Computed values

Task: estimate the HSE12s result for PbSnSeTe (Amm2) (biaxial ε_∥ = +1%, (010) plane).
Answer: calculated band gap 0.24 eV

Task: estimate the LDA result for RuAgCu₂ (Pmm2).
Answer: calculated band gap 0.00 eV

Q: What does DD-RSH-CAM give for layered antiperovskite Li₇O₂Br₃?
A: The calculated band gap is 7.67 eV.

Q: What does r²SCAN give for tetragonal SiS2 (I-42d)?
A: The calculated band gap is 3.55 eV.

Q: What does evGW0@r2SCAN give for MgCdTeS (Pm) (+1.8% shear strain between [001] and [010])?
A: The calculated band gap is 2.36 eV.

Q: What does HSE06 give for MgZn₃Ge₄As₈ (P1) (in the unit cell of MgZn₃Si₄As₈)?
A: The calculated band gap is 1.29 eV.

Task: estimate the HSE06 result for TiAl₂ (P2₁/m).
Answer: calculated band gap 0.00 eV

Q: What does PBEsol give for OsSbS (P2₁/c)?
A: The calculated band gap is 1.14 eV.
As measured, it has a band gap of 1.2 eV (powder, 300 K, handbook value).

Q: What does optB88-vdW give for In3Al4P4As3 (R3m)?
A: The calculated band gap is 0.67 eV.

Q: What does optB88-vdW give for LaCo₂Sn₂B (P4/mmm)?
A: The calculated band gap is 0.00 eV.

Task: estimate the DD-r2SCANH result for GaAlN₂ (Pmm2).
Answer: calculated band gap 4.61 eV

Task: estimate the DD-RSH-CAM result for Ce₂N₂S (P3̄m1).
Answer: calculated band gap 2.44 eV

Task: estimate the vdW-DF3-opt2 result for TaWCo₆ (P4/mmm).
Answer: calculated band gap 0.00 eV

Task: estimate the HISS result for InAl₂BP₄ (P3m1).
Answer: calculated band gap 1.23 eV

Q: What does HSE06 give for CrRu₂ (I4/mmm)?
A: The calculated band gap is 0.00 eV.

Q: What does PBEsol give for AgLaSn (I4/mmm)?
A: The calculated band gap is 0.00 eV.